First-principles data

- Ru$_{2}$BaP$_{2}$ in I4/mmm: PET-OMAD-S (machine-learned potential) frequency of the lowest Γ-point optical mode (negative values denote imaginary frequencies) 82.41 cm-1
- Bi$_{2}$Mn$_{2}$Ba in I4/mmm, at 0.5 GPa: r2SCAN+rVV10 V/N 29.0 Å3/atom
- delafossite silver indium oxide: HSE06 V/N 14.8 Å3/atom [experiment: volume 14.63 Å³/atom (diffraction)]
- Li2AcBSe4 in I-42m: r2SCAN V/N 21.9 Å3/atom
- LaHg3Al in I4mm, +0.5% biaxial strain in the (001) plane: HSE06 frequency of the lowest Γ-point optical mode (negative values denote imaginary frequencies) 35.83 cm-1
- CuBaSi$_{2}$ in R-3m: SCAN (remark: doubtful) average band velocity magnitude at E$_{F}$ 6.380 10⁵ m/s
- C40 vanadium disilicide in P6$_{2}$22, -1.2% uniaxial deformation along [11-20]: OFR2 density of electronic states g(E) within roughly 0.2 eV on either side of the Fermi level 0.573 states/eV per atom, energy difference ΔE with respect to the unstrained lattice 2.370 meV per atom, tension-positive uniaxial stress -4.676 GPa
- SnAgAuPd in I-4m2: HSE06 V/N 17.8 Å3/atom